{"formula": "GaHf2C", "sg": "R-3m, No. 166", "xc": "PBEsol+SOC", "density of electronic states g(E) within roughly 0.2 eV on either side of the Fermi level [states/eV per atom]": 0.294, "average Fermi velocity [10⁵ m/s]": 5.945}
{"formula": "AgHS", "sg": "Aem2", "xc": "PET-OMat-S+D3(BJ) (machine-learned potential)", "remark": "doubtful: it relaxed to a cell whose proportions differ from the given one's by over 8%; without LO-TO splitting", "highest Γ-point phonon frequency [cm-1]": 2377}
{"formula": "LiVTe2", "sg": "P63/mmc", "case": "+2% biaxial strain in the (0001) plane, other dimensions held", "xc": "r2SCAN", "min. optical phonon freq. at Γ (imag. as negative) [cm-1]": 34.04}
{"formula": "copper zinc silicon sulfide", "sg": "Pc, No. 7", "case": "+2% [100] uniaxial strain", "xc": "PET-OMat-S (machine-learned potential)", "energy difference ΔE with respect to the unstrained lattice [meV per atom]": 2.945, "uniaxial stress (+ tensile, − compressive) [GPa]": 2.611}
{"formula": "HgW8", "sg": "I4/mmm, No. 139", "case": "+3.6% [001] uniaxial strain", "xc": "r2SCAN", "remark": "without LO-TO splitting", "highest Γ-point phonon frequency [cm-1]": 213}
{"formula": "Al2AuAg3La2Mg2", "sg": "C2, No. 5", "xc": "r2SCAN", "density of electronic states g(E) within roughly 0.2 eV on either side of the Fermi level [states/eV per atom]": 0.719}
{"formula": "AgCaAs", "sg": "I4/mmm, No. 139", "experimental value": "AgCaAs (P-62m): volume = 21.32 Å³/atom (diffraction)", "xc": "r2SCAN", "cell volume per atom [Å^3/atom]": 22.2}
{"formula": "chalcopyrite silver aluminum sulfide", "experimental value": "volume = 20.80 Å³/atom (diffraction)", "xc": "r2SCAN", "cell volume per atom [Å^3/atom]": 21.2}